Simulation summary

Fe₂PtPd (space group No. 65) was studied in SevenNet-l3i5 (machine-learned potential), where its E_form equals -0.2 eV per atom. A substitutional Al impurity at the Si site (site 6 of 7) in W₃MoGeSi₇ (space group No. 6) (7.14% Al) was studied in LDA, where its density of states within about 0.4 eV of the Fermi energy equals 0.214 states/eV per atom. Within r2SCAN, Ga substituting for Ge (next to 4 Ge) in Ge3Si (space group P63mc) (1 in 24) is found to have a calculated maximum gap around the Fermi energy of 0.250 eV and a calculated occupied-unoccupied gap of 0.000 eV. A substitutional Zr impurity at the Hf site in Hf₂Ge (space group No. 140) (25% Zr) was studied in PBE, where its density of states within about 0.4 eV of the Fermi energy equals 0.461 states/eV per atom. BaCaHfZrO₆ (space group No. 82) was studied in PBEsol, where its V/N equals 14 Å^3/atom. The (10-10) face of wurtzite indium monoantimonide (15.9 Å film) was studied in PET-MAD-S 1.6 (machine-learned potential), where its E_surf equals 0.4 J/m². Within PBEsol, a neutral vacancy on the Cd sublattice (site 2 of 2) in MgCd₂ZnO₄ (space group No. 160) (32-atom cell, from the pure elements) is found to have an energy of formation of 4.8 eV. Within BLYP, ZnCdBi₄O₁₂ (space group No. 6) (remark: doubtful: it includes the strain energy of another functional's geometry) is found to have an E_form of -0.7 eV per atom. The (010) face of IrNiSi₂ (space group No. 26) (17.9 Å film) was studied in r2SCAN, where its density of states within about 0.2 eV of the Fermi energy equals 0.301 states/eV per atom. Within rVV10, Bi₄Sb₂Te₉ (space group No. 12) is found to have an E_form of -0.2 eV per atom. The (100) face of Co₂Al₃ (space group No. 12) (7.4 Å film) was studied in r2SCAN (remark: doubtful: the cells may differ in a second way, such as a distortion that only some of them made, so their differences needn't come from the stated change), where its WF equals 3.8 eV. Bi2Te3-type indium sesquitelluride was studied in PBE, where its V/N equals 32 Å^3/atom. Measurements on In2Te3 (F-43m) find a volume of 35.18 Å³/atom (diffraction). CuAg3 (space group Pm-3m) was studied in r2SCAN+D3(BJ)-ATM, where its density of states within about 0.4 eV of the Fermi energy equals 0.285 states/eV per atom and its enthalpy of mixing ΔH_mix with respect to pure Fm-3m silver and Fm-3m copper equals 99.79 meV/atom. ScAlTaVO₈ (space group No. 82) was studied in PBEsol (remark: doubtful: the cell and its end members may not have kept one structure), where its energy of mixing ΔE_mix (reference states: Sc₂TaVO₈ and Al₂TaVO₈, both in space group I-4) equals 66.66 meV/atom. Within HSE06, a substitutional Si impurity at the Bi site in a sheet of bismuth tellurium iodide (under +0.75% of biaxial strain in its plane, 14.3% Si) (remark: doubtful) is found to have a valence band maximum below the vacuum level of 5.7 eV. Within PBEsol, Ti₂SiGe (space group No. 187) is found to have a unit-cell parameter a of 3.477 Å and a lattice constant c of 6.465 Å. Within PBEsol, a substitutional B impurity at the C site (site 3 of 4) in Hf₆TaC₇ (space group No. 12) (7.14% B) is found to have a density of states within about 0.4 eV of the Fermi energy of 0.186 states/eV per atom. A substitutional Pb impurity at the Ga site in Nb₆AlGa (space group No. 200) (1 in 4) was studied in r2SCAN+rVV10 (remark: doubtful: it includes the strain energy of another functional's geometry), where its substitution energy E_sub equals 1.1 eV. A 2D form of SO₆I₂ (space group No. 15) (1 layer) was studied in PBE+D3(BJ) (remark: doubtful), where its E_form equals -0.8 eV per atom. Neutral antisite W on the Ni sublattice in wolframite nickel tungsten oxide (24-atom cell) was studied in r2SCAN (remark: not the ground state), where its avg. 1NN radial relaxation around the defect (+ outward, − inward) equals -0.019 Å and its maximum host-atom displacement equals 0.069 Å. PtAuSn₂ (space group No. 164) was studied in r2SCAN, where its V/N equals 21 Å^3/atom. Within PBEsol, a thin (110)-oriented layer of tantalum(IV) carbide (about 8 Å thick, with Nb for the outermost Ta) is found to have a density of states within about 0.2 eV of the Fermi energy of 0.378 states/eV per atom. Within PBEsol, Mo₂WSn₆ (space group No. 21) (remark: doubtful: the gap is so narrow that the bands may be crossed or inverted) is found to have a calculated energy band gap of 0.1 eV. The (10-11) face of AuAg (space group No. 166) (5.0 Å film) was studied in PBEsol, where its density of states within about 0.2 eV of the Fermi energy equals 0.280 states/eV per atom.